Computed values

C14 Laves phase NbFe2 [P63/mmc], +0.75% shear strain between [0001] and [1-100] by PET-OMat-S (machine-learned potential) → energy relative to the unstrained cell 0.144 meV/atom, shear stress 0.459 GPa
trigonal GeCSi2O8 [P3, #143], at p = 10 GPa by DFT (PBE) → theoretical band gap 4.45 eV
rhombohedral ordered Ge0.5Sn0.5S0.5Se0.5 [R3m, #160], (0001) plane strained biaxially by -1% by DFT (LDA) → volume 22.2 Å³/atom
cubic ordered CdSe0.75S0.25 [Pm-3m, #221], (001) plane strained biaxially by +1% by PET-OMAD-S (machine-learned potential) → volume 22.0 Å³/atom
tetragonal MgPbO2 [P4mm, #99] by HSE06@PBE → theoretical band gap 2.85 eV
orthorhombic MgCd2SnO4 [Amm2, #38], uniaxial [010] strain of -1% by LAK → theoretical band gap 0.86 eV
rhombohedral BaTiO3 [R3m], +1.5% uniaxial strain along [0001] by PW91 → hole mass (harmonic mean over directions) 1.202 m_e
cubic ScTiCo4 [F-43m, #216], at the lattice parameters of ScZrCo4 by DFT (r2SCAN) (remark: doubtful) → magnetic moment 0.63 μB/atom
tetragonal ThIr2Si2 [P4/nmm, #129] by rev-vdW-DF2 → theoretical band gap 0.00 eV [measured: band gap 0 eV (a metal, no gap)]
monoclinic GaAlO3 [Cm, #8], uniaxial [010] strain of +2% by MACE-MPA-0+D3(BJ) (machine-learned potential) → volume 10.2 Å³/atom
S [Pm-3m] by vdW-DF-cx → bulk modulus 93 GPa [measured: S (orthorhombic, Fddd): bulk modulus 7.7 GPa]
orthorhombic NaLaZr2O6 [Pmm2, #25] by DFT (PBE) → volume 14.4 Å³/atom
tetragonal ordered Co3Ga0.5Al0.5 [P4/mmm, #123], at p = 1.5 GPa by DFT (PBEsol) → volume 10.9 Å³/atom
trigonal ordered Cd0.75Hg0.25S [P3m1, #156] by DFT (r2SCAN) → volume 25.6 Å³/atom
LuSe [P63/mmc] by DFT (LDA) → volume 21.2 Å³/atom [measured: LuSe (Fm-3m): volume 21.67 Å³/atom (diffraction)]
AgCuAl [I4mm] by WC (remark: doubtful: it includes the strain energy of another functional's geometry) → formation energy -0.12 eV/atom
tetragonal In2GaPSb2 [I-4m2, #119], uniaxial [001] strain of +2% by DFT (r2SCAN) → lattice constant a 4.353 Å, lattice constant c 18.99 Å, density 5.295 g/cm³, mean distance to the nearest neighbour 2.637 Å, shortest distance from Sb to its first shell of neighbours 2.663 Å, longest distance from Sb to its first shell of neighbours 2.806 Å
tetragonal BaSrHfSnO6 [P4/nmm, #129] by MACE-MPA-0 (machine-learned potential) → volume 14.4 Å³/atom
tetragonal VNbO4 [I-4m2, #119], ferromagnetically ordered by HSEsol → magnetic moment 0.33 μB/atom
rock-salt hafnium(IV) carbide, (110) plane strained biaxially by +1% by optB88-vdW → density of states within about 0.2 eV of the Fermi level 0.141 states/eV per atom, energy relative to the unstrained cell 4.069 meV/atom, mean in-plane stress, positive in tension 5.103 GPa
LiOH [R3m], -1.5% uniaxial strain along [0001] by DFT (r2SCAN) → theoretical smallest direct gap 5.632 eV
hexagonal BaAlAsO3F2 [P-62c, #190] by SevenNet-l3i5 (machine-learned potential) → lowest optical phonon at the zone centre (negative if imaginary) -114.6 cm⁻¹
monoclinic YScIn2N4 [Cm, #8], shear strain of +1.5% between the [001] and [010] directions by DFT (r2SCAN) → mean distance to the nearest neighbour 2.290 Å, shortest distance from In to its first shell of neighbours 2.298 Å, longest distance from In to its first shell of neighbours 2.397 Å
α-germanium(II) telluride, (0001) plane strained biaxially by -1% by PET-OMat-S (machine-learned potential) → volume 28.2 Å³/atom [measured: unstrained GeTe (Fm-3m): volume 27.27 Å³/atom (diffraction)]
tetragonal copper antimony ditelluride [P-4m2, #115] by SevenNet-0 (machine-learned potential) → lowest optical phonon at the zone centre (negative if imaginary) 35.03 cm⁻¹
rock-salt NaCl [Fm-3m] by DFT (PBEsol) → mean electronic relative permittivity 2.570, long-wavelength refractive index (mean over directions) 1.603, birefringence (extraordinary less ordinary index) 0.000 [measured: electronic permittivity 2.2, refractive index 1.54 (rock salt, at 2000 nm)]
orthorhombic zirconium orthogermanate [Cmmm, #65] by SevenNet-0 (machine-learned potential) → lowest optical phonon at the zone centre (negative if imaginary) 134.8 cm⁻¹
hexagonal BiTaC2 [P63mc, #186] by DFT (PBE) → electron effective mass 0.56 m_e
tetragonal magnesium metagermanate [P4mm, #99] by mBJ → electron effective mass 0.33 m_e
hexagonal Ca2SbH [P-6m2, #187], at p = 6 GPa by DFT (LDA) → hole mass (harmonic mean over directions) 0.894 m_e
Al2B4N3Sb3 [Amm2] by rev-vdW-DF2 (remark: doubtful: it relaxed to a cell whose proportions differ from the given one's by over 8%) → formation energy 0.35 eV/atom
AlCd2InO5 [P63/mmc] by SevenNet-0 (machine-learned potential) (remark: without LO-TO splitting) → highest zone-center phonon 646 cm-1